Calculated properties

Compound	Space group	Case	Theory	Remark	Result	experiment
AlGa3P2Sb2	Cmm2, No. 35	uniaxially strained by +4.5% along [001], zero transverse strain	HSE06	-	wavenumber of the lowest-lying optical phonon at the Brillouin zone centre (negative if imaginary) 75.67 1/cm	-
magnesium cadmium oxide MgCdO2	I-42d, No. 122	-	r²SCAN	doubtful	lattice thermal conductivity perpendicular to the c axis at 300 K 12.98 W/m·K; lattice contribution to the c-axis thermal conductivity at 300 K 13.06 W/m·K	-
intermetallic Zr3V3Au2	R32, No. 155	-	HSE06	-	formation energy per atom -0.14 eV atom⁻¹	-
intermetallic YPtAg	Cmcm, No. 63	-	PET-OMat-S (machine-learned potential)	-	wavenumber of the lowest-lying optical phonon at the Brillouin zone centre (negative if imaginary) 64.39 1/cm	-
B1 PbSe	-	biaxially strained by -2.4% in the (110) plane	GGA-PBEsol	-	V/N 27.6 Å³/atom	unstrained PbSe (Fm-3m): volume = 28.71 Å³/atom (diffraction)
LiCa4Al3N6	Im-3m	-	SCAN+rVV10	-	computed band gap 0.20 eV	-
SnGe2SeTe2	Cm, No. 8	-	r²SCAN	-	computed band gap 0.59 eV	-
α-oxygen (O)	-	at p = 4.5 GPa	r2SCAN+D3(BJ)	without LO-TO splitting	ω_max(Γ) 1650 1/cm	-
anti-ThCr2Si2-type BiLa2O2	-	-	MS-PBEl	-	density of electronic states g(E) within roughly 0.4 eV on either side of the Fermi level 0.156 states/eV per atom	-
La3FeBi	R3m	+1% biaxial strain in the (0001) plane	MACE-MPA-0 (machine-learned potential)	-	ΔE vs. the undeformed cell 1.761 meV/atom; mean in-plane stress σ∥ (positive = tensile) 0.925 GPa	-
intermetallic Y2Hf2Ru3Ir	I4mm, No. 107	-	MACE-MPA-0 (machine-learned potential)	-	formation energy per atom -0.67 eV atom⁻¹	-
scandium tantalum oxide Sc3TaO7	C2221, No. 20	-	HSE06	-	formation energy per atom -3.44 eV atom⁻¹	-
CrFePt2Pd2Cu2	C222	-	GGA-PBEsol	not the ground state	magnetization M 0.79 Bohr magnetons per atom	-
VCu3S3Se	R3m, No. 160	-	GGA-PBEsol	-	electron effective mass 1.60 m₀	-
MgZnTe2	Pmn21	-	r2SCAN+SOC	-	V/N 31.1 Å³/atom	-
sodium osmium oxide NaOsO3	R-3c, No. 167	-	GGA-PBEsol	-	D_calc 8.007 g cm⁻³; avg. NN distance rNN 2.004 Å; a-axis length 5.361 Å; length of lattice vector c 13.06 Å; average of the 6 shortest interatomic distances from the Os site 1.931 Å	-
AlIn3PAs3	R3m, No. 160	uniaxially strained by +3% along [1-100], zero transverse strain	r2SCAN+D4	-	ΔE vs. the undeformed cell 8.256 meV/atom; uniaxial stress (tension positive) 3.314 GPa	-
NaGeCl3	R3c, No. 161	-	mBEEF	-	formation energy per atom -1.39 eV atom⁻¹	-
Mg5S4Te	I-4m2, No. 119	-	GGA-PBEsol	-	V/N 24.4 Å³/atom	-
intermetallic LaNb2Ru3	P4/mmm, No. 123	biaxially strained by +2.4% in the (100) plane	GGA-PBEsol	-	density of electronic states g(E) within roughly 0.2 eV on either side of the Fermi level 0.708 states/eV per atom; ΔE vs. the undeformed cell 20.86 meV/atom; mean in-plane stress σ∥ (positive = tensile) 7.596 GPa	-
Ba4As2ClBr	P2/m, No. 10	-	HSE12s	-	computed lowest direct band-gap energy E_dir 1.731 eV	-
hafnium gallium lead arsenide Hf4GaPbAs6	I-42m, No. 121	-	GGA-PBEsol	without LO-TO splitting	ω_max(Γ) 259 1/cm	-
ruthenium rhodium lead oxide RuRhPbO6	P312, No. 149	at p = 8 GPa	GGA-PBEsol	doubtful	V/N 11.8 Å³/atom	-
In4GeSb2S	I-42m	-	r²SCAN	-	V/N 31.5 Å³/atom	-